First-principles data

orthorhombic Cu4Pr3Si4 in Immm; r2SCAN (remark: 4f levels left out); calculated band gap 0.00 eV
InSbTe3 in P21/m; r²SCAN+rVV10; B_0 30 GPa
cubic gallium(III) antimonide, (110) face; DD-RSH-CAM, as a correction to r²SCAN+rVV10; ionization energy (IE) calculated with the DD-RSH-CAM hybrid functional 4.70 eV; EA (DD-RSH-CAM) 3.59 eV; vs experiment: ionisation energy = 4.91 eV ((110) face), electron affinity = 4.06 eV (single crystal, (110) face, photoelectric threshold minus gap)
TaNb4C5 in Immm, neutral C vacancy; r2SCAN; total magnetic moment difference (cell with one vacancy minus perfect cell) 0.00 Bohr magnetons
LiTa2N3 in Immm; r2SCAN; volume per atom 9.9 A^3/atom
rhombohedral C3N6Sm2 in R-3c, (01-12) face; r²SCAN+rVV10; surface energy per unit area 0.59 J/m^2
cubic Al12Mg16Sr in I-43m, (110) face; r2SCAN; work function 3.79 eV
orthorhombic CuGeHf in Pnma; r2SCAN; shear modulus μ 78 GPa; elastic modulus 199 GPa